Computed values

Within r²SCAN, SnRhS (P2₁/c) is found to have a calculated band gap of 0.25 eV.

As measured, Nb5Si3 (I4/mcm) has a band gap of 0 eV (metallic, no gap). pentaniobium trisilicide (I4/mcm) was studied in r²SCAN, where its calculated band gap equals 0.00 eV.

Within r2SCAN+U, Ca₃MgFe₂C₆O₁₈ (P1̄) is found to have a calculated band gap of 3.35 eV.

Within r²SCAN, PtY₂N₂ (I4/mmm) is found to have a calculated band gap of 0.00 eV.

Within r²SCAN, N₂H₉InP₂O₈ (Fdd2) is found to have a calculated band gap of 4.78 eV.

In experiments on CsSn2Br5 (I4/mcm), the band gap is 3.3 eV (powder, diffuse reflectance). CsSn2Br5 (I4/mcm) was studied in r2SCAN+rVV10, where its calculated band gap equals 2.61 eV.

Within r²SCAN, GaMnCe₃S₇ (P6₃) is found to have a calculated band gap of 0.94 eV.

CdCON₂H₄Cl₂ (P1̄) was studied in r2SCAN+rVV10, where its calculated band gap equals 4.28 eV.